| formula | space group | case | theory | remark | cell volume per atom [Å^3/atom] | experimental value |
|---|---|---|---|---|---|---|
| S2Ta | #166 | uniaxially strained by -3% along [11-20] | BEEF-vdW | - | 21 | unstrained S2Ta (Fmm2): volume = 35.06 Å³/atom (diffraction) |
| C2H8N2 | P21/c | at 2 GPa | PET-OMAD-S+D3(BJ) (machine-learned potential) | - | 6 | C2H8N2 (P21/c) at ambient pressure: volume = 7.48 Å³/atom (296 K, diffraction) |
| ordered MgGeSe1.5Te1.5 | #8 | biaxially strained by +2% in the (001) plane | r2SCAN+rVV10 | doubtful: the cell's symmetry or starting geometry may have kept it from a lower structure | 26 | - |
| V2Pd3 | I4/mmm | +1.5% uniaxial strain along [110] | PBEsol | - | 14 | - |
| As4Te3S3 | Cm | +1.2% biaxial strain in the (001) plane | r2SCAN+D3(BJ) | - | 26 | - |
| In2Te | #63 | under an applied pressure of 4 GPa | r2SCAN | - | 28 | - |
| AuPtTi | #107 | - | r2SCAN | - | 16 | - |
| F6IrNa2 | #162 | under an applied pressure of 5 GPa | SevenNet-0 (machine-learned potential) | - | 13 | - |
| AgCu3Pd2 | #139 | - | PBEsol | - | 13 | - |
| ordered PbS0.2Se0.8 | #12 | biaxially strained by -1% in the (001) plane | PBEsol | - | 28 | - |
| BaO6PbTi2 | #38 | - | PBEsol | - | 13 | - |
| WZr4 | #87 | - | PBEsol | - | 21 | - |
| tetragonal BCr | - | under an applied pressure of 5 GPa | PBEsol | - | 8 | BCr (Cmcm) at ambient pressure: volume = 8.55 Å³/atom (diffraction) |
| IrTi5 | #65 | - | r2SCAN+D3(BJ)-ATM | - | 16 | - |
| O2Si | #141 | uniaxially strained by +0.5% along [100] | MACE-MPA-0 (machine-learned potential) | - | 20 | unstrained O2Si (P3121): volume = 12.56 Å³/atom (diffraction) |
| C3H3BrN2O3 | #11 | biaxially strained by -0.5% in the (001) plane | r2SCAN+D3(BJ) | - | 12 | - |
| AlMo12Ti | #10 | under an applied pressure of 12 GPa | EAM (force field) | - | 15 | - |
| Hf4AuGeC2 | P-6m2 | +3% biaxial strain in the (0001) plane | r2SCAN+SOC | - | 17 | - |
| Hg5ZnS2Te4 | P3m1 | - | r2SCAN | - | 31 | - |
| C4F12O5Sb2 | #15 | under an applied pressure of 4 GPa | vdW-DF3-opt1 | - | 11 | C4F12O5Sb2 (C2/c) at ambient pressure: volume = 14.76 Å³/atom (diffraction) |
| NiSr3 | #182 | - | MACE-MPA-0 (machine-learned potential) | - | 41 | - |
| AlCuSiTe4 | #82 | - | r2SCAN | - | 30 | - |
| Al2BaO8Zr2 | #147 | - | SevenNet-l3i5 (machine-learned potential) | - | 18 | - |
| SbScTe | #129 | - | LDA | - | 24 | - |
| Ag4Au4Pt | #139 | - | r2SCAN | - | 17 | - |
| Mg2Pt2ZnIn | P-4m2 | at 8 GPa | MACE-MPA-0 (machine-learned potential) | - | 19 | - |
| Nb3Si2Sn2V | #187 | - | r2SCAN | - | 19 | - |
| ordered Ba2.5Sr1.5CaZn | #44 | - | PBEsol | - | 44 | - |
| BaFGeKO3 | #187 | - | PBEsol | - | 21 | - |
| Ta5Mo2 | R-3m | - | PBEsol | - | 17 | - |
| Au5Rh3 | #119 | - | PBEsol | - | 16 | - |
| PtS4Se2Ti2 | #8 | - | rev-vdW-DF2 | - | 20 | - |